Task: estimate the DFT-PBEsol result for HfZrPd2 [Pmmm].
Answer: density 11.16 g/cm³, mean distance to the nearest neighbour 2.819 Å, lattice constant a 3.125 Å, lattice constant b 3.280 Å, lattice constant c 7.001 Å and mean distance from the Pd site to its 12 nearest neighbours 2.971 Å

Task: estimate the PET-OMAD-S (machine-learned potential) result for tetragonal IrY2Si2 [P4/mbm, No. 127] (remark: doubtful: the cell is unstable against strain in DFT).
Answer: elastic constant C11 106.4 GPa, elastic constant C12 214.2 GPa, elastic constant C13 68.38 GPa, elastic constant C33 211.1 GPa and elastic constant C44 88.26 GPa

Q: What does PET-OMAD-S (machine-learned potential) give for Cr3Si-type Nb3Sb (under 2 GPa pressure)?
A: The volume is 18 Å³/atom.
In experiments on Nb3Sb (Pm-3n) at ambient pressure, the volume is 18.19 Å³/atom (diffraction).

Task: estimate the EAM (force field) result for tetragonal PdMoTi2 [P4/mmm, No. 123].
Answer: elastic constant C44 91.92 GPa, Poisson's ratio (Hill average) 0.340, longitudinal speed of sound in a polycrystal 5.599 km/s, transverse speed of sound in a polycrystal 2.755 km/s and elastic Debye temperature 360.7 K

Q: What does evGW0@r²SCAN give for monoclinic PbGa2HgBr4 [C2/m, No. 12]?
A: The calculated smallest direct gap is 3.039 eV.

Task: estimate the DFT-PBEsol result for anatase-type ZrO2 [I4_1/amd, No. 141] (-1.2% (110) biaxial strain).
Answer: energy relative to the unstrained cell 2.342 meV/atom and mean in-plane stress, positive in tension -2.041 GPa

Q: What does SCAN+rVV10 give for monoclinic ordered AlSb0.4As0.6 [Cm, No. 8]?
A: The calculated smallest direct gap is 1.469 eV.

Task: estimate the DFT (LDA) result for rhombohedral Sb3GaS3Se3 [R3, No. 146].
Answer: lowest optical phonon at the zone centre (negative if imaginary) 35.12 cm⁻¹

Q: What does DFT-PBEsol give for MgZn2O3 [P-3m1]?
A: The shear modulus (Hill average) is 80.25 GPa, the Young's modulus (Hill average) is 209.3 GPa, the elastic constant C11 is 302.8 GPa, the elastic constant C12 is 120.9 GPa and the elastic constant C13 is 111.0 GPa.

Task: estimate the DFT-r2SCAN result for KAg3HfSe4 [P-43m].
Answer: hole mass (harmonic mean over directions) 0.712 m_e

Task: estimate the DFT-r2SCAN result for VW2C2N [Amm2] (on the lattice of NbW2C2N) (remark: doubtful).
Answer: phonon-limited resistivity at 300 K 26 μΩ cm

Q: What does DFT-r2SCAN give for monoclinic ZrBa2Li2S5 [C2/m, No. 12] (+1% biaxial (001) strain at constant perpendicular cell length) (remark: without LO-TO splitting)?
A: The highest zone-center phonon frequency is 438 cm-1.

Task: estimate the DFT-r2SCAN result for monoclinic VGaO4 [C2/m, No. 12].
Answer: formation energy -2.3 eV/atom

Task: estimate the DFT-r2SCAN result for orthorhombic CaNaClBr2 [Cmcm, No. 63].
Answer: hole mass (harmonic mean over directions) 1.422 m_e and highest zone-centre vibration of the computed cell 235.5 cm⁻¹

Task: estimate the DFT-r2SCAN result for rhombohedral Hg3Cd2S2Te3 [R3m, No. 160].
Answer: lowest optical phonon at the zone centre (negative if imaginary) 15.13 cm⁻¹

Q: What does vdW-DF3-opt1 give for orthorhombic H5NCl2 [Imm2, No. 44]?
A: The volume is 13 Å³/atom.